Calculated properties

PBE0@PBE predicts that a nanosheet of Sn2PtS3Se3 has a calculated band-gap energy of 2.41 eV.
r2SCAN+rVV10 gives NbWO5 in I4mm, no. 107 (at 20 GPa) a calculated band-gap energy of 0.00 eV.
GW (G₀W₀@PBE) predicts that W2S3Se in P3m1 (+0.5% biaxial strain in the (0001) plane) (remark: doubtful) has a calculated band-gap energy of 1.28 eV.
GGA-PBEsol gives SnGeN2 in P21/c a calculated band-gap energy of 1.12 eV.
GGA-PBE gives AuBi8Sb in C222, no. 21 (on the lattice of AuSn8Sb) a calculated band-gap energy of 0.00 eV.
PBE+D3(BJ) gives tetradymite-type Sb2SeTe2 in R-3m a calculated band-gap energy of 0.00 eV. In experiments on it, the band gap is 0.34 eV (296 K, optical transmission).
GGA-PBEsol predicts that tetragonal lead titanate in P4mm, no. 99 (-2.25% uniaxial strain along [001], other dimensions held) has a calculated band-gap energy of 1.87 eV.
HSE06 hybrid DFT gives TiPtSi in Pnma, no. 62 (remark: doubtful: the step to a band edge, which was taken from another method's bands, may not hold here) a calculated band-gap energy of 0.00 eV.
HSE06@PBE gives a nanosheet of Mo3S5Te (+0.5% biaxial strain in its plane) a calculated band-gap energy of 2.12 eV.
HSEsol gives zinc metatitanate in Pna21, no. 33 (+3% biaxial strain in the (001) plane) a calculated band-gap energy of 4.36 eV. In the lab, unstrained ZnTiO3 (R-3) shows a band gap of 3.1 eV.
GGA-PBEsol predicts that ScCd2SbO6 in Fm-3m has a calculated band-gap energy of 0.00 eV.
HSE06@PBE predicts that sinoite (disilicon dinitride oxide) (at 5 GPa) has a calculated band-gap energy of 6.75 eV.